Simulation summary

Q: What does r2SCAN+D3(BJ)-ATM give for orthorhombic InO3Y?
A: The calculated band gap is 3.47 eV.
In the lab, InO3Y (P63cm) shows a band gap of 3.8 eV (powder, diffuse reflectance edge).

Q: What does DFT-HSE06 give for AlC2TaTi2 (P3m1, trigonal) (remark: doubtful: it includes the strain energy of another functional's geometry)?
A: The energy of formation is -0.89 eV/atom.

Q: What does DD-RSH-CAM give for SrAcAlO4 (I4mm)?
A: The calculated band gap is 6.12 eV.

Task: estimate the DFT-HSE06 result for NbMoN (P4/nmm) (-2% biaxial strain in the (001) plane).
Answer: density of states within about 0.2 eV of the Fermi level 0.208 states/eV per atom, energy relative to the unstrained cell 22.26 meV/atom and mean in-plane stress, positive in tension -15.26 GPa